Within r2SCAN, Sc$_{3}$AsS$_{2}$ in C2/m, #12 is found to have an electronic DOS in a window of about ±0.4 eV centered on the Fermi energy of 0.440 states/eV per atom.
Ag$_{2}$PtPd$_{5}$ in P2/m, #10 was studied in PET-OMat-S (machine-learned potential), where its heat of formation equals -0.04 eV/atom.
In the lab, SnS (orthorhombic layered Pmcn, Pnma) at ambient pressure shows a smallest direct gap of 1.29 eV (300 K, polarised photoluminescence). herzenbergite (tin(II) sulfide) (at 1.5 GPa) was studied in HSE06, where its calculated direct gap E$_{g}$,dir equals 1.473 eV.
Within Stillinger-Weber (force field), ordered Cd$_{0.6}$Zn$_{0.2}$Hg$_{0.2}$Se$_{0.8}$Te$_{0.2}$ in Cm, #8 is found to have a shear modulus (VRH average) of 26.79 GPa, a Young's modulus (Voigt–Reuss–Hill average) of 68.99 GPa, a Γ-point frequency of the computational cell's topmost phonon branch of 297.0 cm^-1, a mixing enthalpy with respect to Cm Cd$_{3}$Hg$_{2}$Se$_{4}$Te and Cm Cd$_{3}$Zn$_{2}$Se$_{4}$Te of 1.542 meV atom⁻¹, a Poisson's ratio from the Hill-averaged bulk and shear moduli of 0.288 and a speed of sound (longitudinal, polycrystalline) of 3.800 km s⁻¹.
Within rev-vdW-DF2, HfZr2SiO8 in P-42m is found to have a calculated direct gap E$_{g}$,dir of 3.814 eV.
Pt2Al3 in I4/mmm was studied in LDA, where its electronic DOS in a window of about ±0.2 eV centered on the Fermi energy equals 0.249 states/eV per atom.
Within PBEsol, In$_{2}$Si$_{2}$S$_{3}$O$_{3}$ in P1, #1 (+1% uniaxial strain along [001]) (remark: without LO-TO splitting) is found to have an ω$_{max}$(Γ) of 851 cm^-1.
Experimentally, MgSiO3 (enstatite, Pbca) has a band gap of 8.8 eV (300 K, normal-incidence specular reflectance). akimotoite (magnesium metasilicate) was studied in r2SCAN, where its calculated VBM–CBM gap equals 7.11 eV.
Within HSEsol, ZnCdMgO$_{3}$ in P$\bar{3}$m1, #164 (-3% uniaxial strain along [0001]) is found to have a calculated VBM–CBM gap of 2.66 eV.
Within r2SCAN, In$_{2}$AlY$_{3}$O$_{9}$ in Cc, #9 is found to have an avg. distance from In to its 5 NNs of 2.126 Å and an avg. distance from Al to its 5 NNs of 1.890 Å.
Within r²SCAN-L, Ta3VCr8 in P-4m2 is found to have an electronic DOS in a window of about ±0.4 eV centered on the Fermi energy of 1.100 states/eV per atom.
CaLaPdZn in Amm2 was studied in PBEsol, where its volume equals 24.7 Å³/atom.
Within HSE06, TiCdSeO$_{6}$ in P312, #149 is found to have a ρ of 5.365 g/cm³, a nearest-neighbor distance averaged over all atoms of 1.865 Å, a lattice parameter a of 4.979 Å, a unit-cell parameter c of 4.833 Å and an average distance from the Se site to its 6 nearest neighbors of 1.786 Å.
Be$_{3}$CdSTe$_{3}$ in R3m, #160 was studied in HSE06, where its heat of formation equals -0.53 eV/atom.
Within PBEsol+DMFT, NbPd2 in Fmmm is found to have a maximum PM-phase persistent d-shell moment of 0.217 Bohr magnetons, a maximum instantaneous local moment of a d shell of 1.749 Bohr magnetons and a quasiparticle mass enhancement of 1.154.
SnZr$_{3}$O$_{8}$ in I$\bar{4}$2m, #121 was studied in PBEsol, where its volume equals 11.2 Å³/atom.